We ran DFT-r2SCAN on YIrAl2 [Cmcm] and found that its mass per unit volume is 7.303 g/cm3, its average nearest-neighbor distance is 2.620 Å, its length of lattice vector a is 4.167 Å, its lattice parameter b is 10.25 Å, its lattice parameter c is 7.132 Å and its average Ir-site bond length (9 nearest neighbors) is 2.707 Å.
We ran PET-OMAD-S (machine-learned potential) on ZrPd2Mg [P63/mmc] and found that its lowest optical phonon frequency at Γ (imaginary shown as negative) is 70.92 1/cm.
When La4Pd3O8 [I4/mmm] (-0.8% biaxial strain in the (001) plane) is calculated with DFT-r2SCAN, the strain perpendicular to the (001) plane is 0.472 %.
We ran MACE-MPA-0 (machine-learned potential) on B2 CoFe (-2.4% biaxial strain in the (110) plane) and found that its lowest optical phonon frequency at Γ (imaginary shown as negative) is 216.4 1/cm.
When IrPdGeSi [Pmn2_1] is calculated with DFT-PBEsol (remark: without LO-TO splitting), the highest Γ-point phonon frequency is 400 1/cm.
When Ta3In [Cmmm] is calculated with DFT (LDA) (remark: doubtful: it includes the strain energy of another functional's geometry), the E_form is 0.08 eV/atom.
We ran DFT-PBEsol on HfSn2SiO8 [Cmm2] and found that its average electron effective mass is 0.31 m_0.
We ran MACE-MPA-0 (machine-learned potential) on TaMoIr2 [I-4m2] and found that its volume per atom is 15.6 Å^3/atom.
We ran DFT-PBEsol on Ba2BO3Br [P-3m1] and found that its E_form is -2.81 eV/atom.
When Mg3CdTe4 [P-43m] (-0.5% uniaxial strain along [111]) is calculated with WC, the ΔE vs. the undeformed cell is 0.120 meV/atom and the uniaxial stress (tension positive) is -0.221 GPa.
When LaLu3Te4F4 [Imm2] is calculated with DFT-r2SCAN, the calculated VBM–CBM gap is 1.27 eV.
We ran HISS on tellurium(IV) oxide [P4_2/mbc] and found that its calculated minimum vertical band gap is 5.446 eV. In experiments on TeO2 (alpha-TeO2 (paratellurite), P41212), the smallest direct gap is 3.79 eV (powder, diffuse reflectance spectroscopy).
When SnHgS2 [P3m1] is calculated with DFT-r2SCAN (remark: doubtful: it relaxed to a cell whose proportions differ from the given one's by over 8%), the lowest optical phonon frequency at Γ (imaginary shown as negative) is 14.16 1/cm.
When MgYZn2In [I-4m2] is calculated with DFT-PBEsol, the K_0 is 69 GPa.
We ran DFT-r2SCAN on Ag2ZnSnSTe3 [Cm] (remark: doubtful: the gap is so narrow that the bands may be crossed or inverted) and found that its calculated VBM–CBM gap is 0.04 eV.
We ran DFT-r2SCAN on VWS2Te2 [P3m1] and found that its N(E) within ~0.2 eV of E_F is 0.152 states/eV per atom, its spin polarization around the Fermi energy is 34.97 % and its largest on-site spin moment is 1.101 μB.
We ran r2SCAN+D4 on rock-salt CaO [Fm-3m] (+5.4% shear strain between [110] and [001]) and found that its lowest optical phonon frequency at Γ (imaginary shown as negative) is 282.6 1/cm, its average high-frequency dielectric constant is 3.533 and its long-wavelength index of refraction (isotropic average) is 1.880. Experimentally, unstrained CaO (Fm-3m) has an electronic permittivity of 3.28 (square of refractive index) and a refractive index of 1.838 (free lime in clinker).
We ran MACE-MPA-0 (machine-learned potential) on MgHf3O4 [Pm-3m] and found that its lowest optical phonon frequency at Γ (imaginary shown as negative) is -87.14 1/cm.
We ran TPSS on half-Heusler TiPtGe [F-43m] and found that its volume per atom is 17.7 Å^3/atom.
We ran MS-PBEl on YScZr [I4mm] and found that its volume per atom is 27.0 Å^3/atom.
When NbBSe [R-3m] is calculated with r2SCAN+D3(BJ) (remark: without LO-TO splitting), the highest Γ-point phonon frequency is 667 1/cm.
When Ti2ZrS4Se2 [P3m1] is calculated with r2SCAN+D3(BJ), the E_form is -1.55 eV/atom.
When SnPb3C2Ge2 [Pmm2] is calculated with DFT-r2SCAN, the N(E) within ~0.2 eV of E_F is 0.252 states/eV per atom.
We ran rVV10 on Nb4TeSe [Imma] and found that its K_0 is 65 GPa.
We ran SevenNet-0 (machine-learned potential) on NbWPd2 [Pmmm] and found that its volume per atom is 15.8 Å^3/atom.
When TiTaN2 [Pmmn] is calculated with r2SCAN+rVV10 (remark: doubtful: it includes the strain energy of another functional's geometry), the E_form is -1.64 eV/atom.
We ran SCAN on WSiC2 [P6_3mc] and found that its volume per atom is 11.6 Å^3/atom.
We ran DFT-PBEsol on HfCo2B2 [I4/mmm] and found that its lowest optical phonon frequency at Γ (imaginary shown as negative) is 174.8 1/cm.
We ran DFT-PBEsol on Pt3Al [P-6m2] (on the lattice of Au3Al) and found that its resistivity ρ at 300 K is 19.7 μΩ-cm.
We ran DFT-HSE06 on gold [R-3m] and found that its N(E) within ~0.2 eV of E_F is 0.252 states/eV per atom and its Fermi velocity averaged over the Fermi surface is 14.88 10⁵ m/s.
We ran DFT-r2SCAN on Hf3ZrC [Pm-3m] (remark: without LO-TO splitting) and found that its highest Γ-point phonon frequency is 488 1/cm.
When Ga2CS [I-42d] (-3.6% biaxial strain in the (100) plane, other dimensions held) is calculated with DFT-r2SCAN, the lowest optical phonon frequency at Γ (imaginary shown as negative) is 116.7 1/cm, the average high-frequency dielectric constant is 7.091 and the long-wavelength index of refraction (isotropic average) is 2.663.